hybrid DFT (HSE06) gives In5GaAs4Sb2 [C222, #21] a calculated band gap of 0.24 eV.

DFT (PBEsol) gives NbWMo2 [P4/mmm, #123] a wavenumber of the lowest-lying optical phonon at the Brillouin zone centre (negative if imaginary) of 150.5 1/cm, a phonon-limited basal-plane resistivity at room temperature of 3.945 μΩ-cm, a ρ_ph(300 K) along c of 4.048 μΩ-cm, a λ_ep of 0.246 and an electron mean free path λ (300 K) of 20.01 nm.

PET-OMAD-S (machine-learned potential) gives Zr7Au [P4/mmm] (remark: doubtful: it relaxed to a cell whose proportions differ from the given one's by over 8%) a G_VRH of 24.01 GPa, a VRH-averaged elastic modulus E of 66.45 GPa, an elastic stiffness c11 of 126.6 GPa, an elastic stiffness c12 of 74.43 GPa, an elastic stiffness c13 of 87.48 GPa and an elastic stiffness c33 of 104.5 GPa.

PBEsol+DMFT gives Ta5Co [P2/m, #10] a largest persistent d-electron local moment in the paramagnet of 0.517 μ_B, a largest instantaneous d-shell magnetic moment of 1.551 μ_B and a quasiparticle mass enhancement of 1.433.

DFT (PBEsol) predicts that K2CdGeSe4 [I-4] has an E_f of -0.76 eV/atom.

HSE06+D3 predicts that sulfur [Cmcm, #63] (8 GPa) has a calculated band gap of 0.99 eV. Experiment gives S (orthorhombic, Fddd) at ambient pressure a band gap of 2.6 eV.

hybrid DFT (HSE06) predicts that Mg2ZnC3N6 [C2/m, #12] has an atomic volume of 10.9 A^3/atom.

DFT (PBEsol) gives Pt5Cu [P-62m, #189] a B_0 of 262 GPa.

r2SCAN+D3(BJ)-ATM predicts that Ba2CuO2F [R-3m, #166] has a low-frequency dielectric constant of 11.0.

PET-OMat-S (machine-learned potential) predicts that Mg2PdIn [P4/mmm, #123] has an atomic volume of 18.9 A^3/atom.

DFT (r2SCAN) gives Mo5Al [Cmmm] a λ_ep of 0.715 and an electron mean free path λ (300 K) of 2.880 nm.

GAM predicts that WTaRu6 [P-6m2, #187] has a DOS within ~0.2 eV of E_F of 1.414 states/eV per atom.

PET-OMat-S (machine-learned potential) predicts that HgGa4Sb4S [R3m] (on the lattice of HgIn4Sb4S) (remark: without LO-TO splitting) has a top zone-centre optical mode of 265 1/cm.

DFT (PBEsol) gives zirconia [P4_2/nmc, #137] (10 GPa) (remark: without LO-TO splitting) a top zone-centre optical mode of 686 1/cm. Experiment gives ZrO2 (tetragonal, P42/nmc) at ambient pressure a highest zone-centre phonon of 648 cm⁻¹ (powder, Raman spectroscopy).

DFT (PBEsol) gives Nb2Ga5Pd [C222, #21] an atomic volume of 15.5 A^3/atom.

DFT (r2SCAN) gives LiTaIrAl [F-43m, #216] (ε_biax = +4.5% in the (001) plane) a calculated band gap of 0.42 eV.

LDA (VWN) gives MnPt2Ni9 [P-3m1, #164] a DOS within ~0.4 eV of E_F of 1.438 states/eV per atom, a spin polarization near the Fermi level of -31.22 % and a largest local spin magnetic moment μ_spin of 3.296 μ_B.

r2SCAN+D3(BJ) gives WTi2S2Se4 [Cm] (remark: without LO-TO splitting) a top zone-centre optical mode of 394 1/cm.

DFT (r2SCAN) gives Ca3MgPSbI2 [Pm] an atomic volume of 31.6 A^3/atom.

hybrid DFT (HSE06) gives NbRuCu [P6_3/mmc, #194] (remark: without LO-TO splitting) a top zone-centre optical mode of 265 1/cm.

hybrid DFT (HSE06) gives tungsten digermanide [I4/mmm, #139] (ε_biax = +2% in the (001) plane) a calculated band gap of 0.00 eV.

BEEF-vdW predicts that DyTi2Co2 [I4/mmm] (-0.75% uniaxial strain along [100]) has a net magnetic moment μ of 0.96 μB/atom.

DFT (PBEsol) gives RbCdInBr6 [P312, #149] a m_e* of 0.49 m_0.

hybrid DFT (HSE06) predicts that Cu3TaSe2STe [Cm, #8] (remark: doubtful: it includes the strain energy of another functional's geometry) has a ΔH_mix relative to Cu3TaS3Te (R3m) and Cu3TaSe3Te (R3m) of -0.653 meV atom⁻¹.

DFT (r2SCAN) gives ScCoIr2B2 [Cccm, #66] (ε_biax = +2% in the (010) plane) an atomic volume of 12.3 A^3/atom.

DFT (PBEsol) gives Sr3Hf3Sb2P4 [P-1, #2] (cell parameters taken from Ba3Hf3Sb2P4) (remark: without LO-TO splitting) a top zone-centre optical mode of 294 1/cm.

DFT (r2SCAN) gives Rh5Pb [R32, #155] a wavenumber of the lowest-lying optical phonon at the Brillouin zone centre (negative if imaginary) of 30.91 1/cm.

PET-OMat-S+D3(BJ) (machine-learned potential) gives magnesium gallium selenide [R-3m, #166] an atomic volume of 24.1 A^3/atom.

DFT (r2SCAN) predicts that ordered Cd0.4Zn0.6S [Imm2, #44] has a theoretical density of 4.446 g/cm3, a mean nearest-neighbor separation of 2.376 Å, an a of 3.920 Å, a unit cell dimension b of 19.69 Å, a cell parameter along the c axis of 5.624 Å and a mean S-site bond distance (CN = 4) of 2.420 Å.

DFT (r2SCAN) predicts that Ni3S [Cmcm, #63] (remark: without LO-TO splitting) has a top zone-centre optical mode of 431 1/cm.

DFT (LDA) predicts that RbCdP [P6_3/mmc, #194] has an atomic volume of 27.8 A^3/atom.

optB88-vdW gives Sc3HfCu2 [P4/mmm, #123] an atomic volume of 19.1 A^3/atom.